Calculated properties

crystal & space group & system & measured & method & remark & result \\
\hline
Cd$_{2}$PI & P3m1 & - & - & HSE06 & - & computed energy gap 0.77 eV \\
ZrVN$_{2}$ (zirconium vanadium nitride) & P-6m2 & - & - & MACE-MPA-0 (machine-learned potential) & - & volume per atom 10.4 Å³/atom \\
ordered Si$_{0.5}$Sn$_{0.5}$ & Pmma & -1.6% (001) biaxial strain & - & PET-MAD-S 1.6 (machine-learned potential) & - & volume per atom 26.5 Å³/atom \\
Ti-Ta-Al compound TiTaAl$_{6}$ & Cmmm & -3% (001) biaxial strain & - & EAM (force field) & doubtful: it relaxed to a cell whose proportions differ from the given one's by over 8% & volume per atom 16.4 Å³/atom \\
tetragonal strontium stannate & - & - & SrSnO3 (Pnma): volume = 13.07 Å³/atom (diffraction) & PBE & - & volume per atom 13.7 Å³/atom \\
CuPt-ordered InGaAs2 & R3m & +1% biaxial strain in the (0001) plane & - & PBEsol & - & relative change in the (0001) interplanar spacing -0.543 % \\
ordered Cd$_{0.5}$Zn$_{0.5}$O & P3m1 & +2.4% (0001) biaxial strain & - & PBE+D3(BJ) & - & strain energy per atom 6.279 meV per atom; average in-plane stress (tensile positive) 3.033 GPa \\
Li$_{2}$MnF$_{4}$ (lithium manganese fluoride) & P4$_{3}$22 & - & - & r2SCAN & - & maximum local spin moment 4.610 Bohr magnetons \\
SnSi3Ge4 & Amm2 & +1.2% biaxial strain in the (010) plane & - & PBE & - & longest Sn–X distance (X = first-shell neighbor) 2.621 Å; relative change in the (010) interplanar spacing -0.545 % \\
lithium hexafluoroarsenate & R-3 & - & - & GW (G₀W₀@PBE) & - & computed minimum vertical band gap 10.68 eV \\
C14 TiMn$_{2}$ & - & - & - & LDA & - & density of states within about 0.4 eV of the Fermi energy 1.364 states/eV per atom \\
BaAl2TiO6 & P4/mmm & - & - & MACE-MPA-0 (machine-learned potential) & - & volume per atom 10.7 Å³/atom \\
NbAl2 & I4/mmm & at 6 GPa & - & LDA & - & density of states within about 0.2 eV of the Fermi energy 0.696 states/eV per atom; average Fermi velocity 4.572 10⁵ m/s \\
HfZrC2 & R-3m & +3.6% shear strain between [0001] and [1-100] & - & MACE-MPA-0 (machine-learned potential) & - & strain energy per atom 10.15 meV per atom; shear stress 6.928 GPa \\
Hf$_{5}$CN$_{4}$ & R-3m & - & - & PBE & - & formation energy per atom -1.71 eV per atom \\
ZrMoCN & P-3m1 & - & - & PBEsol & - & lattice constant a 3.024 Å; unit cell dimension c 11.46 Å; ρ 7.801 g/cm³; average nearest-neighbor distance 2.219 Å; shortest Zr–neighbor distance in the first coordination shell 2.311 Å; longest Zr–X distance (X = first-shell neighbor) 2.353 Å \\